At the DFT-HSE06 level, Mn<sub>2</sub>V<sub>3</sub>O<sub>8</sub> in C2/m, #12 shows a calculated bandgap energy of 1.97 eV. According to DFT-r2SCAN, LiSrP in P6<sub>3</sub>/mmc, #194 (elements: metals) has a lowest antisite pair formation energy of 1.79 eV. According to r2SCAN+rVV10, Nb<sub>5</sub>S<sub>8</sub> in C2/m, #12 has a V/N of 18.2 Å^3/atom. According to DFT-r2SCAN, USc<sub>2</sub>Ni<sub>9</sub> in R-3m, #166 has a maximum local magnetic moment of 1.90 Bohr magnetons, a saturation magnetisation μ_0M_s of 0.06 T, an unsigned degree of spin polarisation at E<sub>F</sub> of 49 % and an energy gain of the FM state over the most stable alternative spin configuration of 48 meV per magnetic atom. According to the study of a defect in DD-RSH-CAM (with r2SCAN+rVV10's lattice and size correction), Ge substituting for Bi (Ge<sub>Bi</sub>) in orthorhombic Bi<sub>2</sub>Se<sub>3</sub> in Pnma, #62 has a donor level below the CBM (DD-RSH-CAM) of 0.82 eV, a DD-RSH-CAM acceptor ionisation energy of the defect, measured from the valence band edge of 0.75 eV and a DD-RSH-CAM depth of the defect's deepest level from the nearer band edge of 0.75 eV. At the DFT-r2SCAN level, Cu<sub>2</sub>IrO<sub>5</sub> (10-1) in C2/c, #15 shows a vacuum work function of 6.39 eV. At the r2SCAN+rVV10 level, LiAlTe<sub>2</sub> in I-42d, #122 shows an E<sub>b</sub> (hydrogenic donor) of 97.7 meV, a hydrogenic donor radius of 9.7 Å and a total (electronic + ionic) dielectric constant ε<sub>0</sub> for screening of a point charge of 7.6. At the DFT-HSE06 level, Sr<sub>3</sub>(BO<sub>3</sub>)<sub>2</sub> in R-3c, #167 shows a HSE06 minimum same-k energy spacing from the lowest conduction band to the next near the conduction band minimum (up to 5 eV) of 1.20 eV. According to DFT-r2SCAN, Nb<sub>4</sub>FeP (310) in I422, #97 has a γ<sub>surf</sub> of 2.56 J/m^2. At the r2SCAN+U level, ZnW<sub>2</sub>O<sub>6</sub> in Pmn2<sub>1</sub>, #31 shows a crystal density of 8.41 g/cm³ and a decomposition energy (negative if stable) of 115 meV/atom. At the r2SCAN+U level, CaLaMnSbO<sub>6</sub> in Pc, #7 shows a formation energy of -2.74 eV per atom. At the r2SCAN+rVV10 level, Ag<sub>2</sub>CdSnSe<sub>4</sub> in I-4, #82 shows a calculated minimum direct band gap of 0.31 eV. At the r2SCAN+rVV10 level, WS<sub>2</sub> (11-20) in R3m, #160 shows a γ<sub>surf</sub> of 2.26 J/m^2. According to DFT-r2SCAN, MnCo<sub>2</sub>Ga<sub>3</sub> (103) in P4/mmm, #123 has an adsorption energy of H<sub>2</sub>O calculated with the r²SCAN functional of -0.40 eV, an adsorption energy of NH<sub>3</sub> calculated with the r²SCAN functional of -0.72 eV and a ΔE<sub>ad</sub>(H<sub>2</sub>O) − ΔE<sub>ad</sub>(NH<sub>3</sub>) from DFT with r²SCAN of 0.322 eV. According to r2SCAN+rVV10, Ge<sub>4</sub>As<sub>2</sub>Te<sub>7</sub> in R-3m, #166 has a crystal density of 6.30 g/cm³, a decomposition energy (negative if stable) of 38 meV/atom and an energy of cohesion of 3.08 eV per atom. Experimentally, it has a density of 6.3 g/cm³ (trigonal, X-ray density). At the G0W0 from r2SCAN level, Sc<sub>2</sub>(SeO<sub>3</sub>)<sub>3</sub> in P6<sub>3</sub>/m, #176 shows a calculated difference between the direct and fundamental G0W0 band gaps without excitonic effects of 0.12 eV. At the DFT-r2SCAN level, LiNb<sub>2</sub>Se<sub>4</sub> in P-3m1, #164 shows a crystal density of 5.95 g/cm³, a decomposition energy (negative if stable) of 23 meV/atom, an energy of cohesion of 4.65 eV per atom and an electronic density of states at the Fermi level N(E<sub>F</sub>) of 0.47 per eV per atom. According to DFT-r2SCAN, PbAlO(BO3) in Pnma has a magnetic moment per atom of 0.00 μ_B/atom. At the DFT-r2SCAN level, Pt<sub>2</sub>Ge<sub>3</sub> in Pnma, #62 shows a shear modulus of 64 GPa and a Young modulus of 166 GPa. According to DFT-r2SCAN, Zr2Mo3Ir in P63/mmc has a V/N of 17.7 Å^3/atom. According to DFT-r2SCAN, the (001) surface of Sr3Pt2Zn3 in Cmcm has a γ<sub>surf</sub> of 0.68 J/m^2. At the r2SCAN+U+rVV10 level, Mn5O8 in C2/m shows a V/N of 10.4 Å^3/atom. As measured, it has a volume of 10.42 Å³/atom (diffraction). At the optB86b-vdW level, ordered Zr<sub>0.5</sub>Ti<sub>0.5</sub>Se<sub>2</sub> in P2/m, #10 shows a barrier height for layer gliding of 3.71 meV/Å² and an energy barrier for interlayer sliding at the more resistant gap if two exist of 3.71 meV/Å². According to DFT-PBEsol, ZrPdSi in Pnma has a crystal density of 7.78 g/cm³, a decomposition energy (negative if stable) of -114 meV/atom and an electronic density of states at the Fermi level N(E<sub>F</sub>) of 0.09 per eV per atom.